| Formula | Symmetry | System | Functional | Remark | Result | experiment |
|---|---|---|---|---|---|---|
| GaAlN2 | P4/mmm | - | r2SCAN | - | formation energy -0.78 eV/atom | - |
| BC$_2$N | Pmm2 | - | PET-MAD-S 1.6 (machine-learned potential) | - | volume 5.9 Å³/atom | - |
| ZnGa6SiN8 | Pm | at 6 GPa | PBEsol | - | longest distance from N to its first shell of neighbours 2.071 Å; change in volume -2.895 % | - |
| ilmenite TiCoO$_3$ | - | - | PBE+U | - | largest spin moment on one atom 2.663 μB | ordered moment 3.08 μB (ilmenite, for Co, 1.5 K, neutron powder diffraction) |
| InBNAs | P-6m2 | at 0.5 GPa | r2SCAN+D3(BJ) | - | volume 19.0 Å³/atom | - |
| Sn$_2$SSe$_3$ | P3m1 | - | HSE06 | - | calculated band gap 1.21 eV | - |
| Zr$_2$LaNaO$_6$ | I-42m | - | PBE | - | formation energy -3.16 eV/atom | - |
| HfSiO$_4$ | Cmmm | - | SevenNet-0 (machine-learned potential) | - | volume 10.3 Å³/atom | HfSiO4 (I41/amd): volume 10.73 Å³/atom (diffraction) |
| GeHfO$_4$ | P321 | - | MACE-MPA-0 (machine-learned potential) | without LO-TO splitting | highest zone-center phonon frequency 912 cm-1 | - |
| CuCo | Pm-3m | - | SevenNet-l3i5 (machine-learned potential) | without LO-TO splitting | highest zone-center phonon frequency 279 cm-1 | - |
| SiO$_2$ | C2/c | -1.5% biaxial strain in the (001) plane | PBE | - | calculated band gap 5.59 eV | unstrained SiO2 (amorphous, fused silica): band gap 9.0 eV (298 K) |
| B2Te5 | I4/m | - | RPBE | - | mean electron effective mass 0.53 m_e | - |